Computed values

At the PBEsol level, the (110) face of rutile tin dioxide (slab thickness = 10.1 Å) shows an IP of 7.3 eV. When SnO2 (P42/mnm) is measured, the ionisation energy is 8.6 eV. According to r2SCAN+D3(BJ)-ATM, a freestanding sheet of 3R-tungsten disulfide (2-layer stack) has an IP of 5.5 eV. When WS2 (R3m) is measured, the ionisation energy is 5.74 eV (film, 1 layer). According to PBE0+D3(BJ), the (11-20) surface of wurtzite AgBr (P63mc) (8.7 Å film) has an IP of 7.3 eV. In the lab, AgBr (Fm-3m) shows an ionisation energy of 6 eV (p-type). According to HSE06@PBE, the (11-20) surface of KInS2 (R-3m) (5.8 Å film) has an IP of 5.3 eV.